DFT results

[r²SCAN] Li3AgZn (R3m): volume per atom = 15.7 Å³/atom
[r²SCAN+rVV10] Li4Sr3Si2N6 (C2/m): volume per atom = 12.1 Å³/atom
[r²SCAN+rVV10] LiTiCoSi (F-43m): volume per atom = 11.5 Å³/atom
[r²SCAN+rVV10] Zr6CoAs2 (P-62m): volume per atom = 19.2 Å³/atom
[r²SCAN] Y2ZnS4 (Pnma): volume per atom = 24.0 Å³/atom
[r²SCAN+rVV10] SrCa3Ni (P-1): volume per atom = 35.8 Å³/atom
[r²SCAN] Sr7CuTi6Ir2O24 (Cm): volume per atom = 11.9 Å³/atom
[r²SCAN] antifluorite Mg2Pb: volume per atom = 26.4 Å³/atom; vs expt.: volume 26.62 Å³/atom (diffraction)